1. Ni3Ga2Se2 (R-3m): PET-OMat-S (machine-learned potential) V/N 15.7 Å3/atom
2. MgHf4TiNi6 (Imm2), -1% biaxial strain in the (001) plane: DFT-PBEsol V/N 14.8 Å3/atom
3. HfZr4Zn5 (P4/mmm): hybrid DFT (HSE06) V/N 18.4 Å3/atom
4. ScZr2Cu3Al3 (Amm2): hybrid DFT (HSE06) V/N 16.7 Å3/atom
5. Sc4SeS4 (C2/m): PET-MAD-S 1.6 (machine-learned potential) V/N 20.4 Å3/atom
6. RbLiCoSe2 (I-4m2): DFT-PBEsol (remark: not the ground state) V/N 22.3 Å3/atom
7. carbon dioxide-I: HSE06+D3 (remark: doubtful: two programs disagree under rVV10) V/N 15.1 Å3/atom; vs expt.: volume 14.82 Å³/atom (150 K, diffraction)
8. C10H6O2 (P-1): HSE06+D3 V/N 10.2 Å3/atom
9. CsBaBi (P4/nmm), at 3 GPa: SG4 V/N 44.0 Å3/atom
10. In3PAsSb (Pm): DFT (r2SCAN) V/N 29.6 Å3/atom
11. CH8N4O4S (P-1), at 1 GPa: r²SCAN+rVV10 V/N 8.0 Å3/atom
12. smithsonite (zinc carbonate) (R-3c): vdW-DF2 V/N 10.2 Å3/atom; vs expt.: volume 9.39 Å³/atom (diffraction)
13. BaLaAlO4 (I4mm): DFT-PBEsol V/N 13.3 Å3/atom
14. Au3Ag4 (Immm): DFT-PBEsol V/N 16.7 Å3/atom
15. CeNiGe (P63/mmc): PET-OMat-S (machine-learned potential) V/N 19.4 Å3/atom; vs expt.: CeNiGe (Pnma): volume 18.83 Å³/atom (diffraction)
16. Cu4Cd3SnBi4 (P-43m): DFT (LDA) V/N 22.0 Å3/atom